First-principles data

Formula; Symmetry; measured; Functional; Result
B2 ZrRu; -; formation enthalpy = -137 kJ/mol (calorimetry); BLYP; energy of formation -0.7 eV per atom
rutile ZnF2; P42/mnm; -; BLYP; static permittivity 9
Be; P63/mmc; a = 2.286, c = 3.589 Å (hcp, single crystal, 300 K, single-crystal energy-dispersive XRD); DFT-PBEsol; "lattice constant a 2.254 Å; lattice constant c 3.560 Å"
calcite-type magnesium carbonate; -; bulk modulus = 117 GPa (magnesite, single crystal, high-pressure single-crystal XRD); revTPSS; bulk modulus 110 GPa